DFT results

* TaNbTiVSe8 [P-1, triclinic]: DFT (PBEsol) net magnetization 0.18 μ_B/atom
* Hf5S6Se4 [P3m1, trigonal], Y_{Hf} center (site 4 of 5), 1 in 15: PBE+D3(BJ) lattice parameter a 3.670 Å, c-axis length 29.20 Å, avg. dopant–NN distance (6 neighbors) 2.679 Å, volume change per atom 0.101 %
* CdZnSeTe [R3m], (11-20) surface, 6.4 Å film: optB88-vdW electron affinity (EA) 4.08 eV
* PtO2 [P63mc, hexagonal], freestanding sheet, 1 layer: vdW-DF-cx electron affinity (EA) 5.44 eV
* FeCl2 [R-3m, rhombohedral]: SCAN net magnetization 1.33 μ_B/atom; vs experimental value: saturation moment per atom 1.467 μB (single crystal, in a saturating field, 4.2 K, saturation magnetisation above the metamagnetic transition)
* CuCl, film with its surfaces parallel to the (110) planes, about 9 Å thick: hybrid DFT (HSE06) calculated min. direct gap 2.747 eV
* HgSiN2 [P3m1, trigonal]: DFT (PBE) lattice parameter a 3.134 Å, c-axis length 5.958 Å, mass density 8.410 g/cm³, mean NN distance 1.863 Å, shortest interatomic distance 1.639 Å
* VMnAlC [P-6m2]: PET-OMat-S (machine-learned potential) formation energy from the elements -0.39 eV/atom
* ScAlN2 [I41/amd]: rev-vdW-DF2 calculated band gap 0.95 eV
* GeSi2N4 [P21/m, monoclinic]: B3LYP calculated width of the largest electronic gap close to E_F 5.547 eV, calculated energy gap between occupied and unoccupied states 5.547 eV
* Sn2SiGeO8 [Immm, orthorhombic]: DFT (PBEsol) mass density 6.235 g/cm³, mean NN distance 1.863 Å, lattice parameter a 6.011 Å, cell parameter along the b axis 6.366 Å, c-axis length 6.488 Å, average distance from Ge to its 6 nearest neighbors 1.923 Å
* AlGa2N3 [P-3m1, trigonal], (10-10) surface plane, 7.7 Å film: WC (remark: doubtful: it includes the strain energy of another functional's geometry) specific surface energy 2.96 J/m^2
* CdTe, film with its surfaces parallel to the (110) planes, about 9 Å thick, with Se for the outermost Te: HSE06@PBE calculated band gap 1.72 eV
* Ge5Si7 [P3m1], P substituting for Si (site 6 of 7), 1 in 21: revPBE (remark: doubtful) total spin magnetic moment of the cell 0.068 μB, maximum local spin moment 0.002 μB
* pyrite-type HAlO2: DFT (r2SCAN) (remark: doubtful: it includes the strain energy of another functional's geometry) formation energy from the elements -2.36 eV/atom; vs experimental value: Al2O3(H2O) (boehmite, Cmcm): formation enthalpy -1974.8 kJ/mol (298 K)
* Pd2PbGe [Pmn21]: PET-OMAD-S (machine-learned potential) V/N 18.2 Å³/atom